Calculated properties

| crystal | symmetry | case | method | result | experiment |
|---|---|---|---|---|---|
| Cs$_2$Se (caesium selenide) | P6$_3$/mmc | external pressure of 0.5 GPa | HSE06@PBE | calculated direct band gap 2.866 eV | - |
| YCr6Ge6 | P6/mmm | - | PBE | unit-cell parameter a 5.107 Å; c-axis lattice parameter 8.317 Å | a = 5.169, c = 8.279 Å (HfFe6Ge6-type, powder X-ray diffraction) |
| ordered CoGe$_{0.25}$Si$_{0.75}$ | R3 | - | PBEsol | E$_{form}$ -0.6 eV/atom | - |
| tantalum zirconium nitride TaZrN | P4/nmm | - | PBEsol | ρ 10.95 g/cm³; mean nearest-neighbor separation 2.203 Å; unit-cell parameter a 3.079 Å; c-axis lattice parameter 9.158 Å; mean first-shell distance ⟨R⟩ for the Zr site 2.245 Å | - |